DFT results

- IrTaSi (space group Pnma), Ti(Ta) center, 1 in 8: DFT-r2SCAN lattice constant a 6.386 Å, lattice constant b 3.789 Å, lattice constant c 7.262 Å, mean distance from the doped site to its 15 nearest neighbours 2.942 Å, change in volume per atom -0.195 %
- PtCs2P2 (space group C2/c): DFT-PBEsol lattice constant a 6.701 Å, lattice constant b 14.81 Å, lattice constant c 6.203 Å
- Al3Ga2In3As8 (space group Cm): DFT-r2SCAN lattice constant a 13.70 Å, lattice constant b 4.127 Å, lattice constant c 14.29 Å
- PZT 50/50 (space group Cm), H(O) center (next to 2 Zr), 1 in 18: DFT-r2SCAN lattice constant a 5.879 Å, lattice constant b 5.864 Å, lattice constant c 8.062 Å, mean distance from the doped site to its 2 nearest neighbours 2.282 Å, change in volume per atom 0.445 %
- Cu3Ni3Co (space group Cm): DFT-PBEsol lattice constant a 4.291 Å, lattice constant b 2.476 Å, lattice constant c 14.33 Å, density 9.331 g/cm³, mean distance to the nearest neighbour 2.453 Å, mean distance from Co to its 12 nearest neighbours 2.476 Å
- Co7RuTa3Ti (space group R3m), Cu(Ru) center, 1 in 4: DFT-PBEsol lattice constant a 4.708 Å, lattice constant c 23.26 Å, mean distance from the doped site to its 6 nearest neighbours 2.387 Å, change in volume per atom -0.521 %
- K2LiGaF6 (space group Fm-3m): DFT-r2SCAN lattice constant a 7.925 Å [experiment: a = 7.97 Å (powder X-ray diffraction)]
- Cd3PbS4 (space group Pm): DFT-r2SCAN lattice constant a 7.132 Å, lattice constant b 4.178 Å, lattice constant c 7.338 Å